First-principles data

## orthorhombic CoF$_{3}$ [Ibam, #72]
HSE06 hybrid DFT results
average volume per atom: 13.5 Å³/atom
lab value: CoF3 (R-3c): volume = 12.09 Å³/atom (diffraction)

## monoclinic BeBrF [P2$_{1}$/c, #14]
r2SCAN+rVV10 results
average volume per atom: 20.4 Å³/atom